Computed values

the D1a WNi₄(231) surface (spin polarisation off) was studied in r2SCAN, where its electron work function equals 4.84 eV.

Within r2SCAN+U, Sr₃ZnV₁₂O₃₂ (Cm) (remark: the magnetic order is undecided) is found to have a total magnetic moment per atom of 0.08 μB/atom.

AlSiTe3 (P-31m) was studied in G0W0 with spin-orbit coupling, where its calculated band gap Eg equals 1.64 eV.

HgCdTeSe (I2₁2₁2₁) was studied in the study of doping limits (r2SCAN+rVV10, against HSE06's band edges), where its EF − EV at the p-type doping limit equals -0.19 eV, its n-type doping limit below the CBM equals -0.57 eV and its lower of the n-type and p-type doping limits equals -0.57 eV.

Sc4BiS2 (Cmcm) was studied in r2SCAN+rVV10, where its E_f equals -1.52 eV per atom.

Within r2SCAN, Gd₂RhSi₃ (P6/mmm) is found to have a total magnetic moment per atom of 1.21 μB/atom.

Ti₄₇ReIn₁₆ (Cm) was studied in PBEsol, where its E_f equals -0.16 eV per atom.

Within r2SCAN, the La₄Te₃S(01-18) surface (R-3m) (remark: on (01−18), next to La) is found to have a dissociative adsorption barrier of gas-phase NH₃ (r2SCAN) of 0.45 eV.

Within r2SCAN+rVV10, YbNiSn (Pnma) is found to have a V/N of 19.7 Å³ per atom. In experiments on it, the volume is 19.56 Å³/atom (diffraction).

Within r2SCANh, Cu₈In₇GaSe₈S₈ (C2) is found to have an E_f of -0.65 eV per atom.

the ThPt₂Al₂(112) surface (P4/nmm) was studied in the study of adsorption in HSE06+D4 (starting from r2SCAN's structures), where its O adsorption energy (HSE06+D4) equals -2.54 eV.

Within r2SCAN+rVV10, against HSE06's band edges, Ag at the Cd position (Ag_Cd) in Cd₇ZnTe₈ (F-43m) is found to have an EA − EV of 0.19 eV and a deepest defect level measured from the nearest band edge of 0.19 eV.

Ni₂VGa (Fm-3m) was studied in r2SCAN, where its rigidity modulus equals 47 GPa and its elastic modulus equals 132 GPa.

BaPbSi₂O₆ (P2₁) was studied in HSE06, where its calculated minimum direct band gap equals 4.89 eV.

CaMg₂₈Cd₂ZnO₃₂ (I4/mmm) was studied in r2SCANh, where its E_f equals -2.80 eV per atom.

Within r2SCAN, MoPt₅ (C2/m) is found to have a total magnetic moment per atom of 0.00 μB/atom.

Within r2SCAN, Ca₃Ir₄Si₄ (I-43m) is found to have a {100} Wulff area fraction of 3 %.

Sc₃AsTe₂ (C2/m) was studied in r2SCAN, where its hydrogen adsorption energy calculated with the r²SCAN functional equals 0.04 eV, its chlorine adsorption energy calculated with the r²SCAN functional equals -2.12 eV and its r2SCAN-calculated ΔΔE_ads(H − Cl) equals 2.16 eV.

Within G0W0 from r2SCAN (with r2SCAN's spin-orbit coupling added), β-NaFeO2-type LiGaSe₂ is found to have a smallest direct bandgap in single-shot GW (G₀W₀) with spin–orbit effects of 3.67 eV and a calculated offset of the smallest direct gap above the band gap in G0W0 with SOC of 0.00 eV.

Within r2SCAN, Sm₂Ti₂O₇ (Fd-3m) is found to have a compression modulus of 202 GPa. When it is measured, the bulk modulus is 185.4 GPa (pyrochlore, single crystal, single-crystal high-pressure XRD).

Ti₈CN₂ (C2/m) (slab: large) was studied in RPBE, where its energy of chlorine adsorption with the revised Perdew–Burke–Ernzerhof (RPBE) functional equals -2.759 eV.

Within r2SCAN, Cs₃MgF₅ (P4/mmm) is found to have a Wulff-shape surface energy Σγ_hkl A_hkl/ΣA_hkl of 0.20 J m-2, a surface area fraction of the dominant form on the equilibrium crystal shape of 56 %, a flatness of the equilibrium crystal shape of 2.36, an elongation of the equilibrium morphology of 1, a sphericity of the equilibrium crystal shape of 0.76 and a formation energy ΔEf for a 5 nm crystallite of -3.186 eV per atom.

Within LDA, a N interstitial defect (Nᵢ) in Pt₅Te₄ (P2₁/c) is found to have an interstitial nitrogen binding energy of -2.86 eV, a relaxation volume Ω_rel of an interstitial nitrogen atom of 10.5 Å³ and a change in total magnetic moment of the cell on adding one N atom of 0.00 μ_B.

Within r2SCAN+rVV10, HfGeTe (P4/nmm) (no spin) is found to have an E_f of -0.78 eV per atom.

Within HSE06, Sc₇CrV₈O₃₂ (C2) is found to have a calculated band gap Eg of 3.51 eV.

CuZnZrTe₃ (C2/m) was studied in r2SCAN, where its density ρ equals 6.30 g/cm^3, its energy relative to competing phases equals 141 meV atom⁻¹, its atomization energy per atom equals 3.55 eV per atom and its DOS at EF equals 0.48 per eV per atom.

Within RPBE, the Ir₂BeAl(110) surface (Fm-3m) is found to have a CO adsorption energy (RPBE) of -2.072 eV.

double perovskite La₂MgSnO₆ was studied in an estimate of Ce³⁺'s light (r2SCAN+U ΔSCF and a learned potential's force constants, scaled to measurement), where its estimated Ce³⁺ 5d–4f photoluminescence (PL) energy equals 3.49 eV.

Within r2SCAN, the Ti₂W(20-21) surface (P-3m1) is found to have an electron work function of 3.51 eV.

Within r2SCAN, HoAuIn (P-62m) (remark: 4f moments left out) is found to have a total magnetic moment per atom of 0.00 μB/atom.

BiPd2Te3 (P-3m1) was studied in r2SCAN, where its E_f equals -0.32 eV per atom.

Tb₄TeSe₃ (P6₃/mmc) was studied in r2SCAN+rVV10, where its E_f equals -1.98 eV per atom.